{"compound": "hexagonal vanadium diboride", "method": "r2SCAN+rVV10", "atomic volume [Å³ per atom]": 8, "experiment": "volume 7.93 Å³/atom (295 K, diffraction)"}
{"compound": "CaMg2Bi2", "space_group": "P-3m1, #164", "method": "PBE0", "atomic volume [Å³ per atom]": 30, "experiment": "volume 29.57 Å³/atom (173 K, diffraction)"}
{"compound": "zirconium(IV) chloride (ZrCl4)", "space_group": "P2/c, #13", "method": "LAK", "atomic volume [Å³ per atom]": 28, "experiment": "volume 27.82 Å³/atom (diffraction)"}
{"compound": "Heusler Ni2ZrAl", "method": "r2SCAN", "atomic volume [Å³ per atom]": 14}
{"compound": "VOCl", "space_group": "Pmmn", "method": "r2SCAN+D3", "atomic volume [Å³ per atom]": 16, "experiment": "volume 16.44 Å³/atom (diffraction)"}
{"compound": "cuprous nitride (Cu3N)", "space_group": "Pm-3m, #221", "method": "r2SCAN", "atomic volume [Å³ per atom]": 14, "experiment": "volume 13.87 Å³/atom (diffraction)"}
{"compound": "Na3MoO4Cl", "space_group": "P4/nmm, #129", "method": "vdW-DF-cx", "atomic volume [Å³ per atom]": 17, "experiment": "volume 16.66 Å³/atom (296 K, diffraction)"}
{"compound": "K", "space_group": "Im-3m", "method": "PBEsol", "atomic volume [Å³ per atom]": 71, "experiment": "volume 75.62 Å³/atom (diffraction)"}